{"compound": "CuFeS2", "space_group": "I-42d", "method": "PBE", "a [angstrom]": 5.261, "c lattice constant [angstrom]": 10.378, "lab value": "a = 5.292, c = 10.407 Å (α-chalcopyrite, tetragonal, powder, X-ray diffraction)"}
{"compound": "K2PdSe10", "space_group": "Pbam", "method": "HSEsol", "formation energy [eV atom⁻¹]": -0.5}
{"compound": "IrSb3", "space_group": "Im-3", "method": "HSE06, corrected for spin-orbit coupling", "formation energy [eV atom⁻¹]": -0.5, "lab value": "formation enthalpy = -182 kJ/mol (powder, high-temperature direct synthesis calorimetry)"}
{"compound": "rock salt NiO", "method": "BLYP", "a [angstrom]": 4.252, "lab value": "a = 4.19 Å (cF8)"}
{"compound": "D022 TaAl3", "space_group": "I4/mmm", "method": "r2SCAN", "formation energy [eV atom⁻¹]": -0.4, "lab value": "formation enthalpy = -95.3 kJ/mol (298 K, Knudsen effusion mass spectrometry)"}
{"compound": "KBiSe₂", "space_group": "#166", "system": "structure relaxed with r2SCAN+rVV10", "method": "G0W0@HSE06", "computed direct gap E_g^dir [eV]": 2.46, "lab value": "KBiSe2 (alloy, Fm-3m): band gap = 0.84 eV (diffuse reflectance)"}
{"compound": "C14 ZrAl₂", "space_group": "#194", "method": "vdW-DF3-opt2", "formation energy [eV atom⁻¹]": -0.5, "lab value": "formation enthalpy = -168.9 kJ/mol, or -0.5835 eV/atom (C14 Laves, MgZn2 type (hP12), 298 K, solution calorimetry in liquid Al)"}
{"compound": "UB₄", "space_group": "#127", "method": "BEEF-vdW", "a [angstrom]": 7.058, "c lattice constant [angstrom]": 3.982, "lab value": "a = 7.08, c = 3.98 Å (D1e)"}
{"compound": "transjordanite (Ni₂P)", "method": "r2SCAN+D4", "Ni spin magnetic moment m_s [μ_B]": 0.00}
{"compound": "2H-WSe2", "space_group": "P63/mmc", "method": "vdW-DF2", "mean atomic volume [Å³/atom]": 23, "lab value": "volume = 20.15 Å³/atom (diffraction)"}
{"compound": "Pb₅Ge₃O₁₁", "space_group": "#143", "method": "r2SCAN", "compression modulus [GPa]": 38, "lab value": "bulk modulus = 39.51 GPa (trigonal, single crystal, 298 K, Hill average of single-crystal constants, adiabatic, ultrasonic pulse)"}
{"compound": "apatite Ca₅(PO₄)₃F", "method": "AM05", "modulus of elasticity in shear (isotropic) [GPa]": 39.6, "isotropic Young's modulus [GPa]": 103, "ν_iso": 0.295, "C11 [GPa]": 132, "C12 [GPa]": 37.6, "C13 [GPa]": 64.4, "lab value": "shear modulus = 46.4 GPa (fluorapatite, mineral, ultrasonic), Young's modulus = 120 GPa (fluorapatite, mineral, ultrasonic), Poisson's ratio = 0.28 (apatite, powder, natural mineral, isotropic compact, extrapolated from high pressure to full density, ultrasonic wave propagation), C11 = 141 GPa (fluorapatite, 298 K), C12 = 50 GPa (by ultrasound, on a single crystal), C13 = 56 GPa (apatite)"}
{"compound": "Eu₂O₂(SO₄)", "space_group": "#15", "method": "PBE+D3", "Eu spin magnetic moment m_s [μ_B]": 6.02, "O spin magnetic moment m_s [μ_B]": 0.24}
{"compound": "rock salt MgO", "system": "at the r2SCAN geometry", "method": "r2SCAN with independent particles and G0W0's gap, where absorption reaches 1 per μm", "computed optical bandgap (E_g^opt) [eV]": 8.12, "lab value": "band gap = 7.8 eV (rock-salt, approximate)"}
{"compound": "Th₃N₄", "space_group": "#166", "method": "r2SCAN+rVV10", "E_coh [eV atom⁻¹]": 7.36}
{"compound": "B1 RbBr", "system": "structure relaxed with r2SCAN+rVV10", "method": "r2SCAN0", "computed direct gap E_g^dir [eV]": 6.55, "lab value": "band gap = 7.4 eV (rocksalt)"}
{"compound": "Ta₄AlC₃ MAX phase", "method": "RPBE", "mean atomic volume [Å³/atom]": 13, "lab value": "volume = 12.64 Å³/atom (293 K, diffraction)"}
{"compound": "BiCuOSe", "space_group": "#129", "system": "at the r2SCAN geometry", "method": "HSE06", "computed direct gap E_g^dir [eV]": 1.24}
{"compound": "zinc blende AlSb", "method": "BEEF-vdW", "a [angstrom]": 6.256, "lab value": "a = 6.14 Å (cubic)"}
{"compound": "CdCl2-type CoCl2", "space_group": "R-3m", "method": "HSE06+D3", "remark": "D3 may have made this false", "computed direct gap E_g^dir [eV]": 4.22, "lab value": "optical gap = 3.35 eV (single crystal, charge-transfer absorption edge)"}
{"compound": "BaB6", "space_group": "Pm-3m", "method": "HSE06+D3", "mean atomic volume [Å³/atom]": 11, "lab value": "volume = 11.11 Å³/atom (diffraction)"}
{"compound": "szomolnokite (FeSO4·H2O)", "space_group": "C2/c", "method": "r2SCAN+U", "modulus of elasticity in shear (isotropic) [GPa]": 24.8, "isotropic Young's modulus [GPa]": 64.1, "ν_iso": 0.293, "C11 [GPa]": 127, "C12 [GPa]": 59.2, "C13 [GPa]": 35.1}
{"compound": "rhombohedral PrAlO₃", "method": "revTPSS", "a [angstrom]": 5.354, "c lattice constant [angstrom]": 12.991, "lab value": "a = 5.334, c = 12.97 Å (rhombohedral, hexagonal cell)"}
{"compound": "C-type Sc₂O₃", "system": "at the r2SCAN geometry", "method": "CAM-B3LYP", "computed band-gap energy [eV]": 8.9, "lab value": "band gap = 5.9 eV (single crystal)"}